DFT results

* monoclinic RbAuO4H4 (C2/m): HSE calculated min. direct gap 4.13 eV
* AgTa3V2O13 (R-3c): r²SCAN formation enthalpy -2.61 eV atom⁻¹
* trigonal Sc2AgNaO4 (P-3m1): r²SCAN+rVV10 interband spacing to the next-higher band at the electron band edge 1.68 eV, smallest energy separation to the next band among states near the valence band maximum 1.00 eV, lowest hole effective mass in any crystal direction 1.89 m₀, depth of the highest opposite-spin valence state below the valence band maximum 0.00 eV, vertical energy spacing from the valence band edge to the next band below 1.24 eV
* orthorhombic Ni4C (Pmma), (0 0 1) slab, slab: large: RPBE H adsorption energy (RPBE) -0.25 eV, CO adsorption energy (RPBE) -0.74 eV, H adsorption energy minus CO adsorption energy (RPBE) 0.49 eV
* hexagonal Nb3Bi2S6 (P63/mcm), neutral vacant Bi site (Va_Bi), Bi-rich conditions: r²SCAN E_f 1.23 eV
* triclinic Ta11O2 (P1): r²SCAN bulk elastic modulus 226 GPa
* tetragonal WTaLiO6 (P42nm): r²SCAN density 7.72 g cm⁻³, decomposition energy (negative if stable) 34 meV/atom, cohesive energy E_c 6.48 eV atom⁻¹
* monoclinic K2Si2O5 (P21/c): r²SCAN V/N 16.1 Å3/atom; vs expt.: K2Si2O5 (Cc): volume 15.15 Å³/atom (150 K, diffraction)
* tetragonal GaIr4Sc5 (P4/m): r²SCAN G-modulus 75 GPa, tensile modulus 193 GPa
* orthorhombic InOBr (Pmmn): HSE calculated energy gap 3.18 eV
* monoclinic V2GeP3 (Cm): r²SCAN V/N 14.4 Å3/atom
* rhombohedral Y2Cs3I9 (R-3c): HSE calculated min. direct gap 3.91 eV
* orthorhombic ScZnKSeS2 (Cmc21), substitutional P on the S site (P_S): the study of a defect (r²SCAN, against HSE06's band edges, with one trapped carrier's self-interaction removed) E_form (mid-gap Fermi level, growth conditions favoring the defect) 0.53 eV
* trigonal Zn4Ir2Ni3GeSb (P3m1): r²SCAN (remark: the magnetic order is undecided) maximum atomic magnetic moment μ_max 0.30 Bohr magnetons, μ_0M_s 0.00 T, absolute spin polarisation at the Fermi level 0.00 %, energy gain of the FM state over the most stable alternative spin configuration -3 meV per magnetic atom
* PdTiRuO6 (Cmmm), (010) surface, slab: large: r²SCAN E_ads(F) from r2SCAN 0.42 eV
* tetragonal Co13Mn8Sb8 (I-4m2), elements: metals: r²SCAN minimum anti-site pair energy 1.20 eV
* orthorhombic AlTl2Cl9 (C2221): r²SCAN formation enthalpy -1.15 eV atom⁻¹
* tetragonal Ba3SiO5 (I4/mcm), (1 0 0) slab: r²SCAN ΔE_ads of undissociated H2 at the r²SCAN level -0.13 eV
* trigonal CoTc2V2Si (P-3m1): r²SCAN mean E_vac for a set of vacancies 2.47 eV
* tetragonal Mo3AgO10 (P-4m2): r²SCAN+U calculated energy gap 0.93 eV
* AlB2-type MgB2: revTPSS density 2.67 g cm⁻³, electronic density of states at the Fermi level N(E_F) 0.23 per eV per atom; vs expt.: density 2.63 g/cm³ (hexagonal, theoretical density from lattice)
* tetragonal BeCdSi2N4 (I-4): HSE calculated min. direct gap 4.97 eV, calculated band gap including spin-orbit coupling 4.44 eV, density 4.83 g cm⁻³, decomposition energy (negative if stable) 213 meV/atom
* Ac3GeS2 (Pmma): r²SCAN V/N 30.8 Å3/atom
* Mg5CdS6 (C2/m): G0W0 from r²SCAN (with r²SCAN's spin-orbit coupling added) calculated direct QP gap (G₀W₀+SOC) 3.77 eV, calculated difference between the direct and fundamental band gaps (G0W0+SOC) 0.03 eV
* Cs3AsSe4 (Pnma), start: r²SCAN: G0W0 from r²SCAN smallest direct energy gap from single-shot GW with r²SCAN orbitals and eigenvalues 3.36 eV, r2SCAN-based G0W0 direct–fundamental gap difference 0.00 eV
* monoclinic ScSb5O14 (P21): HSE calculated min. direct gap 2.71 eV
* cubic Sn4Ag4MnLi3 (P-43m): r²SCAN maximum atomic magnetic moment μ_max 4.27 Bohr magnetons, μ_0M_s 0.18 T, absolute spin polarisation at the Fermi level 4 %, energy gain of the FM state over the most stable alternative spin configuration 14 meV per magnetic atom
* cubic GdLiK2H6 (Fm-3m): r²SCAN+rVV10 maximum atomic magnetic moment μ_max 6.83 Bohr magnetons, μ_0M_s 0.00 T, energy gain of the FM state over the most stable alternative spin configuration -1 meV per magnetic atom
* trigonal SnMg4Ge11Se24 (P312): r²SCAN+rVV10 calculated energy gap 0.35 eV
* Pt8AlSnGe6 (Pm): r²SCAN G-modulus 61 GPa, tensile modulus 161 GPa
* monoclinic Bi3Ba8AsSe2 (P21/m): r²SCAN G-modulus 15 GPa, tensile modulus 37 GPa
* Na2Sc2Hg3 (I4/mmm): r²SCAN+rVV10 V/N 24.1 Å3/atom